First-principles data

rhombohedral Mg₃VNi₄ [R-3m] by DFT-r2SCAN -> cell length a 4.210 Å, unit-cell parameter c 20.56 Å, density ρ 5.661 g/cc, mean distance to the closest neighbouring atom 2.471 Å, shortest Ni–neighbor distance in the first coordination shell 2.399 Å, maximum first-shell Ni–neighbour separation r_max 2.952 Å
monoclinic Te₂PtS₆ [C2/m], +1.5% strain applied along the [010] axis by HSE06+D3 -> cell length a 11.93 Å, unit-cell edge length b 3.636 Å, unit-cell parameter c 11.13 Å, density ρ 4.829 g/cc, mean distance to the closest neighbouring atom 2.431 Å, shortest Pt–neighbor distance in the first coordination shell 2.351 Å
C40 titanium disilicide, pressure: 4.5 GPa by DFT-r2SCAN -> cell length a 4.658 Å, unit-cell parameter c 6.509 Å, density ρ 4.237 g/cc, mean distance to the closest neighbouring atom 2.542 Å, shortest Ti–neighbor distance in the first coordination shell 2.563 Å, maximum first-shell Ti–neighbour separation r_max 2.729 Å; vs expt.: TiSi2 (P6422): a = 4.69, c = 6.49 Å (film, Bragg-Brentano X-ray diffraction); TiSi2 (orthorhombic, Fddd) at ambient pressure: density 3.9 g/cm³
Pd9NiAg2 [P4/mmm], -2% biaxial strain in the (001) plane by DFT-PBEsol -> cell length a 3.806 Å, unit-cell parameter c 11.89 Å, density ρ 11.88 g/cc, mean distance to the closest neighbouring atom 2.682 Å, shortest Ni–neighbor distance in the first coordination shell 2.672 Å, maximum first-shell Ni–neighbour separation r_max 2.692 Å
trigonal Ni₇PtSn₈ [P-3m1], -2.25% strain applied along the [1-100] axis by DFT-r2SCAN -> cell length a 7.833 Å, unit-cell parameter c 5.131 Å, density ρ 9.318 g/cc, mean distance to the closest neighbouring atom 2.569 Å, shortest Ni–neighbor distance in the first coordination shell 2.560 Å, maximum first-shell Ni–neighbour separation r_max 2.662 Å
NbTe2 [P63/mmc] by r2SCAN+D3(BJ) -> cell length a 3.693 Å, unit-cell parameter c 26.85 Å, density ρ 7.290 g/cc, mean distance to the closest neighbouring atom 2.794 Å, shortest Te–neighbor distance in the first coordination shell 2.790 Å, maximum first-shell Te–neighbour separation r_max 2.797 Å; vs expt.: NbTe2 (hexagonal): density 7.6 g/cm³ (298 K)
FePt2Ni8 [C2/m] by DFT-PBEsol -> cell length a 12.84 Å, unit-cell edge length b 3.585 Å, unit-cell parameter c 5.672 Å, density ρ 12.11 g/cc, mean distance to the closest neighbouring atom 2.449 Å, conventional-cell β 106.0 °
rhombohedral Al₇P₄Sb₃ [R3m] by DFT-r2SCAN -> cell length a 4.078 Å, unit-cell parameter c 70.33 Å, density ρ 3.336 g/cc, mean distance to the closest neighbouring atom 2.444 Å